DFT results

According to MACE-MPA-0 (machine-learned potential), α-MnS (Fm-3m) (+2.4% biaxial strain in the (001) plane) (remark: not the ground state) has a V/N of 17.4 Å³/atom. Measurements on unstrained MnS (Fm-3m) find a volume of 17.82 Å³/atom (diffraction).
At the rev-vdW-DF2 level, Pb2Si6C5Ge3 (P3m1) shows a V/N of 15.9 Å³/atom.
According to DFT (LDA), Ga3N2Sb (P3m1) has a V/N of 15.9 Å³/atom.
According to SevenNet-l3i5+D3(BJ) (machine-learned potential), InGaY2N4 (indium gallium yttrium nitride) (P-42m) has a V/N of 15.7 Å³/atom.
At the PBE+D3(BJ) level, indium bismuthide (InBi) (P4/nmm) shows a V/N of 29.5 Å³/atom. When it is measured, the volume is 29.88 Å³/atom (diffraction).
At the DFT (r2SCAN) level, SnWO5 (Pmn21) (at 6 GPa) shows a V/N of 13.6 Å³/atom.
At the PET-OMat-S (machine-learned potential) level, CsCl-type MnHg (Pm-3m) (remark: not the ground state) shows a V/N of 18.5 Å³/atom. As measured, MnHg (Pm-3m) has a volume of 18.21 Å³/atom (diffraction).
According to SevenNet-l3i5 (machine-learned potential), HfVN2 (hafnium vanadium nitride) (P4/mmm) has a V/N of 10.5 Å³/atom.